Calculated properties

PdNi3 in R-3m, no spin by LAK (remark: doubtful) => density of states N(E) averaged over approximately EF ± 0.4 eV 1.936 states/eV per atom
MgZnO2 in P3m1, +1.5% biaxial strain in the (0001) plane by PBE => lattice constant a 3.349 Å, c-axis lattice parameter 5.122 Å, theoretical density 4.060 g/cm^3, average nearest-neighbor distance 2.007 Å, shortest center-to-vertex distance in the O coordination polyhedron 2.000 Å, maximum first-shell O–neighbour separation r_max 2.020 Å
TiV in R-3m by PBE => density of states N(E) averaged over approximately EF ± 0.2 eV 1.730 states/eV per atom, average Fermi velocity 3.342 10⁵ m/s, ΔE (vs. P-6m2 phase) -5.17 meV per atom
Hf2Zr2Si3Ge in Pm, +2.4% biaxial strain in the (001) plane, other dimensions held by PBEsol => density of states N(E) averaged over approximately EF ± 0.2 eV 0.283 states/eV per atom, energy difference ΔE with respect to the unstrained lattice 21.00 meV per atom, mean in-plane stress σ∥ (positive = tensile) 7.781 GPa
MnSbS3 in R-3 by HSE06 => calculated lowest direct band-gap energy E_dir 1.035 eV, largest atomic spin magnetic moment 3.408 Bohr magnetons
AgAl7 in P-6m2 by PET-OMat-S (machine-learned potential) (remark: without LO-TO splitting) => highest phonon wavenumber at q = 0 (without LO–TO splitting) 304 cm-1
WSeS in P-3m1 by PBE0@PBE => calculated VBM–CBM gap 1.89 eV; vs observed: WSeS (P3m1): optical gap = 1.9 eV (film, 1 layer, 0 K, photoluminescence)
CsCl-type HgMn by revPBE => magnetic moment per atom 0.00 μB/atom
Ti3Mn3InSb in Amm2 by PET-OMat-S (machine-learned potential) => volume 16.6 A^3/atom
SiO2 in P4_12_12, at 4 GPa by BKS (force field) => volume 11.8 A^3/atom; vs observed: SiO2 (P41212) at ambient pressure: volume = 14.11 Å³/atom (10 K, diffraction)
RhCuAl2 in P4/mmm, +1% biaxial strain in the (001) plane by PBE => density of states N(E) averaged over approximately EF ± 0.2 eV 0.336 states/eV per atom, average Fermi velocity 6.509 10⁵ m/s, energy difference ΔE with respect to the unstrained lattice 1.362 meV per atom, mean in-plane stress σ∥ (positive = tensile) 1.594 GPa
β-AgVO3 in Cm by PBE+U => magnetic moment per atom 0.00 μB/atom
GeSi2O6 in C2, +1.5% biaxial strain in the (100) plane by LDA (remark: doubtful) => orientationally averaged effective hole mass (harmonic average) 3.687 m0
LiPtCdGa in F-43m by PBEsol => elastic stiffness coefficient c44 53.09 GPa, Poisson's ratio (Hill) 0.391
Cu2SnO4 in I-42m by r2SCAN => volume 12.3 A^3/atom
MgBrI in P3m1, +0.8% uniaxial strain along [11-20] by PET-MAD-S 1.6+D3(BJ) (machine-learned potential) => energy difference ΔE with respect to the unstrained lattice 0.255 meV per atom, uniaxial stress (tension positive) 0.370 GPa